Within mBEEF, Hf1 Ni1 [R-3m] is found to have a formation energy of -0.19 eV atom⁻¹. In experiments on Hf1 Ni1 (Cmcm), the formation enthalpy is -96.7 kJ/mol (by direct synthesis calorimetry).
Within v2-sregTM, BaNiCu2 [R-3m] is found to have an electronic DOS in a window of about ±0.2 eV centered on the Fermi energy of 0.575 states/eV per atom and an average vF of 4.450 10⁵ m/s.